PET-MAD-S 1.6 (machine-learned potential) run on cubic ZnS, -1% axial strain in the [110] direction finished: atomic volume = 19.5 A^3/atom [experiment: unstrained ZnS (F-43m): volume = 20.51 Å³/atom (diffraction)]
PET-OMat-S (machine-learned potential) run on cubic BaZrO3 (No. 221), at a pressure of 3 GPa finished: atomic volume = 14.9 A^3/atom [experiment: BaZrO3 (Pm-3m) at ambient pressure: volume = 14.73 Å³/atom (diffraction)]
DFT-PBEsol run on B2 ZrCo finished: atomic volume = 15.5 A^3/atom [experiment: volume = 16.09 Å³/atom (diffraction)]
MACE-MPA-0 (machine-learned potential) run on Ga2BAs3 (P3m1), at 1.5 GPa finished: atomic volume = 20.1 A^3/atom
rev-vdW-DF2 run on GeSb2S2Te2 (R3m) finished: atomic volume = 26.3 A^3/atom
DFT-PBEsol run on Co2Cu3 (No. 166), (0001) in-plane biaxial strain of -1.5% finished: atomic volume = 10.7 A^3/atom
DFT-PBE run on Er2Ni3B6 (No. 65) finished: atomic volume = 10.4 A^3/atom [experiment: volume = 10.46 Å³/atom (diffraction)]
PET-MAD-S 1.6 (machine-learned potential) run on Sc3AlN4 (No. 11), (001) in-plane biaxial strain of -2.4% finished: atomic volume = 10.1 A^3/atom
SevenNet-l3i5 (machine-learned potential) run on SnSi2O6 (No. 21) finished: atomic volume = 16.6 A^3/atom
MACE-MPA-0 (machine-learned potential) run on TaTiWMo (No. 59), -1.5% axial strain in the [100] direction finished: atomic volume = 16.4 A^3/atom
DFT-PBEsol run on face-centered cubic Nb finished: atomic volume = 18.1 A^3/atom [experiment: Nb (Im-3m): volume = 17.98 Å³/atom (diffraction)]
PBE+D3(BJ) run on WIrO4 (P-6m2) finished: atomic volume = 11.9 A^3/atom